When monoclinic SnClF [P2$_1$/m] is calculated with r2SCAN+rVV10, the volume is 22.6 Å³ per atom. Experiment gives SnClF (Pnma) a volume of 22.59 Å³/atom (diffraction).
When tetragonal BaCoRuSb$_2$ [I-4m2] is calculated with DFT-PBEsol, the ΔH$_f$ is -0.38 eV atom⁻¹.
We ran vdW-DF3-opt2 on Pb2NbMoS4 [P-6m2] and found that its volume is 21.6 Å³ per atom.
When monoclinic KPdPb [P2$_1$/m] is calculated with DFT-PBEsol, the resistivity of a square wire of width 8 nm at 300 K is 49.6 μΩ cm.